Computed values

Q: What does rev-vdW-DF2 give for ordered Ta0.5Nb0.5WSe4 (#25)?
A: The lattice constant a is 3.373 Å, the lattice constant b is 12.95 Å and the lattice constant c is 5.849 Å.

Q: What does PBEsol give for TaIrSi2 (Pmn21) (remark: doubtful: it includes the strain energy of another functional's geometry)?
A: The energy of formation is -0.4 eV per atom.

Task: estimate the PBEsol result for a slab model of the (10-10) surface of InSb (indium antimonide) (thickness t ≈ 12 Å).
Answer: electron affinity 4.0 eV

Task: estimate the HSE06 result for a sheet of InTe (P63/mmc) (2 layers).
Answer: calculated band gap 1.6 eV
As measured, InTe (P63/mmc) has a band gap of 2.1 eV (film, 1 layer, scanning tunnelling spectroscopy).